Simulation summary

Calculations on BaNiSnGe₂ (I4mm) with BEEF-vdW yield a calculated energy gap of 0.00 eV.
Calculations on the (110) surface of Sr4Mg3Al (P4/mmm) (14.3 Å film) with r2SCAN meta-GGA yield a surface energy γ of 0.55 J/m².
Calculations on AgGaP₂S₆ (C2) with rVV10 yield a formation energy per atom of -0.40 eV/atom.
With DFT (PBEsol), we obtain for V₉Te₂Se₆ (P1) an electronic density of states near the Fermi level (within about 0.4 eV) of 0.682 states/eV per atom and a mixing enthalpy with respect to P1 V₉Se₈ and P1 V₉Te₈ of 19.48 meV per atom.
With HSE12, we obtain for the (100) surface of VBiO3 (Pnma) (8.4 Å film) (remark: doubtful: this k-mesh is coarse for a metal) a conduction band minimum below the vacuum level of 3.03 eV.
With DFT (PBEsol), we obtain for Ga-site Zn (Zn_Ga) in CuGa₂AsS₂ (I-4m2) (1 out of 10) a reflectance (589 nm) of 27.81 %, a 589 nm refractive index of 3.153, an absorption index k at 589 nm of 0.473, a 193 nm refractive index of 1.736 and an absorption index k at 193 nm of 2.532.
With r2SCAN+D4, we obtain for Te-site Se (Se_Te) (next to 4 Zn) in MgCdZn₂Te₄ (P3m1) (1 out of 16) an energy of substitution of -0.27 eV.
Calculations on the (001) Au₂Ag₃ surface (C2/m) (4.5 Å thick layer) with r2SCAN+SOC (remark: doubtful: it includes the strain energy of another functional's geometry) yield a surface energy γ of 1.12 J/m².
Calculations on Sc3Zn4SnSi (P-6) with DFT (PBEsol) yield an electronic density of states near the Fermi level (within about 0.4 eV) of 0.397 states/eV per atom, a shear modulus (VRH average) of 63.82 GPa, an E_VRH of 156.4 GPa, a highest zone-center phonon frequency of the computed cell of 329.8 cm⁻¹, a mixing enthalpy with respect to P-62m Sc₃Zn₄Si₂ and P-62m Sc₃Zn₄Sn₂ of 4.400 meV per atom and a Poisson's ratio (Hill) of 0.225.
With HSE06 hybrid DFT, we obtain for Sb substituting for S (site 1 of 3) in MgZn5S3Te3 (P3m1) (1 in 9) an energy of substitution of 2.68 eV.
Calculations on the (100) surface of RbMgSb (P4/nmm) (21.8 Å film) with r2SCAN+D3(BJ) yield a calculated direct gap E_g,dir of 1.428 eV.
With DFT (PBEsol), we obtain for Ge-site In (In_Ge) in Na₂Ga₂GeSe₆ (Fdd2) (1 out of 4) an energy of substitution of 0.47 eV.
Calculations on MgY2Zn2Cd2 (C2/m) with HSE06 hybrid DFT yield an isotropic aggregate V_S of 2.150 km/s and a Debye temperature from elastic constants of 253.3 K.
Calculations on MoTlOI₄ (C2) with HSE06 hybrid DFT (remark: not the ground state) yield a maximum local spin moment of 0.499 Bohr magnetons.
With PBEsol+SOC, we obtain for the (111) Cs₂NpBr₆ surface (Fm-3m) (12.7 Å thick layer) an ionization potential (IP) of 4.89 eV.
With rVV10, we obtain for TaWAs₂ (Amm2) an electronic density of states near the Fermi level (within about 0.4 eV) of 0.572 states/eV per atom.
With PET-MAD-S 1.6 (machine-learned potential), we obtain for Na₂ZnSiSe₄ (I-4) a formation energy per atom of -0.96 eV/atom.
With SevenNet-l3i5 (machine-learned potential), we obtain for WCoNi (C2) a V/N of 12.3 Å³ per atom.
With vdW-DF, we obtain for the (101) CrIr surface (P4/mmm) (10.7 Å thick layer) (remark: doubtful) a magnetization M of 0.20 μ_B/atom.
With PET-OMat-S (machine-learned potential), we obtain for Fe₅CoPt₄ (Pmmm) a formation energy per atom of -0.17 eV/atom.
With HSE06 hybrid DFT, we obtain for the (100) CsHSe surface (P2₁/m) (9.5 Å thick layer) a calculated energy gap of 3.49 eV.
Calculations on Ti-site Ag (Ag_Ti) in h-TiAl₂ (Ag doping level: 8.33%) with DFT-LDA yield an electronic density of states near the Fermi level (within about 0.4 eV) of 0.493 states/eV per atom.
With TASK, we obtain for a 2D form of VPO₅ (oxovanadium(V) phosphate) (P4/nmm) (2-layer) an electron effective mass m* of 2.52 m_0.
Calculations on a neutral Sc vacancy (next to 6 N) in Sc3SnCN (P-3m1) (36-atom cell) with HSE06 hybrid DFT (remark: doubtful) yield an electronic density of states near the Fermi level (within about 0.4 eV) of 0.249 states/eV per atom.
With PET-OMat-S (machine-learned potential), we obtain for the (11-20) surface of Pt2PdNi4 (R3m) (6.6 Å film) a surface energy γ of 2.02 J/m².
With HSE06+D3, we obtain for a neutral Sc vacancy (V_Sc) (site 1 of 2) in Sc₂H₂ClBr₃ (P3m1) (periodic cell with 32 atoms) a calculated largest spacing between adjacent energy levels near the Fermi level of 1.545 eV, a calculated HOMO-LUMO energy gap ΔE_HL of 1.545 eV, a net spin magnetic moment per cell of 1 Bohr magnetons and a maximum local spin moment of 0.206 Bohr magnetons.
With r2SCAN+SOC, we obtain for neutral H in an interstitial position (Hᵢ) in Ba₄Se₂IBr (P2/m) (periodic cell with 32 atoms) an electronic density of states near the Fermi level (within about 0.4 eV) of 0.422 states/eV per atom.
With HSE06 hybrid DFT, we obtain for CoCuSn4 (P4/mmm) a calculated energy gap of 0.00 eV.
Calculations on the (110) MgPd₅Al₄ surface (P4/mmm) (8.6 Å thick layer) with r2SCAN meta-GGA yield an E_vac − E_F of 4.63 eV.
With HSE06+D3(BJ), we obtain for GeP (germanium monophosphide) (P-3m1) a calculated energy gap of 0.00 eV. Experimentally, GeP (C2/m) has a band gap of 0.9 eV.
With DFT (PBEsol), we obtain for Se-site Te (Te_Se) (site 1 of 2) in Y₅PtSe₄ (Fmmm) (1 out of 12) an electronic density of states near the Fermi level (within about 0.4 eV) of 0.550 states/eV per atom.
With mTASK, we obtain for the (001) MgCuP surface (P4/nmm) (18.3 Å thick layer) a conduction band minimum below the vacuum level of 0.92 eV.